Calculated properties

When CaLaPrZn [No. 139] is calculated with PBEsol+U, the net moment is 0.74 μB per atom.

We ran EV93 on F₂Mn₂OSr₂Te₂ [No. 139] (-1.5% uniaxial strain along [110], other dimensions held) and found that its net moment is 0.00 μB per atom.

When TiNb2Mn3 [P4/mmm] (+0.5% uniaxial strain along [100]) is calculated with r2SCAN meta-GGA, the net moment is 0.08 μB per atom.

We ran HSE06 hybrid DFT on Ba₂F₂OSe₂V₂ [No. 139] (-0.75% uniaxial strain along [100]) (remark: not the ground state) and found that its net moment is 0.67 μB per atom.

We ran DFT (PBEsol) on NiO₃Y [No. 167] (on the lattice of LaNiO3) and found that its net moment is 0.12 μB per atom.

We ran rSCAN on AlB2-type B₂Mn and found that its net moment is 0.00 μB per atom. In experiments on it, the saturation moment per atom is 0.0833 μB (AlB2 type, bulk magnetic measurements).

We ran r²SCAN+rVV10 on Se₂V [No. 194] (on the lattice of VS2) and found that its net moment is 0.31 μB per atom.

We ran rVV10 on Br₄Co₃F₄Ni [No. 8] and found that its net moment is 0.92 μB per atom.

We ran DFT-LDA on Eu₄SSe₂Te [No. 65] and found that its net moment is 3.47 μB per atom.

When O₇Si₂Ti₂ [No. 12] is calculated with DFT (PBEsol), the net moment is 0.17 μB per atom.

When Ti2PdAg [Fm-3m] (on the lattice of Sc2PdAg) is calculated with r2SCAN meta-GGA, the net moment is 0.71 μB per atom.

When CaFeOS [No. 4] (-2.4% biaxial strain in the (100) plane) is calculated with r²SCAN+rVV10, the net moment is 0.00 μB per atom.

When Al₂FeIr₂PdTi₂ [No. 115] is calculated with r2SCAN meta-GGA, the net moment is 0.10 μB per atom.

When Co₄Ir₃Ni [No. 21] is calculated with r²SCAN+rVV10, the net moment is 1.18 μB per atom.

We ran DFT (PBEsol) on CaCoP₂Rh [No. 119] and found that its net moment is 0.11 μB per atom.

When quaternary Heusler CoMnNiSn [No. 216] (+1% biaxial strain in the (001) plane) is calculated with DFT-LDA, the net moment is 1.17 μB per atom. Experimentally, unstrained CoMnNiSn (F-43m) has a saturation moment per atom of 1.2 μB (5 K, magnetisation isotherm to 50 kOe).

When Co₂CuGe₄MnSc₂ [No. 21] is calculated with r2SCAN meta-GGA, the net moment is 0.59 μB per atom.

When F₆SrV [No. 166] (+1% biaxial strain in the (11-20) plane) is calculated with PBEsol+U, the net moment is 0.12 μB per atom.

When FeNi₅ [No. 65] (on the lattice of PdNi5) is calculated with DFT-LDA, the net moment is 0.97 μB per atom.

We ran r²SCAN+SOC on CoPdSc₂ [No. 123] and found that its net moment is 0.20 μB per atom.

When F₅K₂MoO [No. 107] is calculated with HSE06 hybrid DFT, the net moment is 0.11 μB per atom.

When inverse Heusler CoFe₂Si (+1.5% biaxial strain in the (001) plane) is calculated with HSE06 hybrid DFT (remark: doubtful: the run may have ended in a false, metastable or unconverged electronic or spin state), the net moment is 1.66 μB per atom. Experimentally, unstrained CoFe2Si (inverse Heusler Xa (Hg2CuTi type), F-43m) has a saturation moment per atom of 1.248 μB.

We ran HSE06 hybrid DFT on CdHgMn₂S₃Se [No. 6] (remark: not the ground state) and found that its net moment is 1.25 μB per atom.

When Ag2FeVS4 [Amm2] (on the lattice of Ag2FeSnS4) is calculated with HSE06 hybrid DFT, the net moment is 0.12 μB per atom.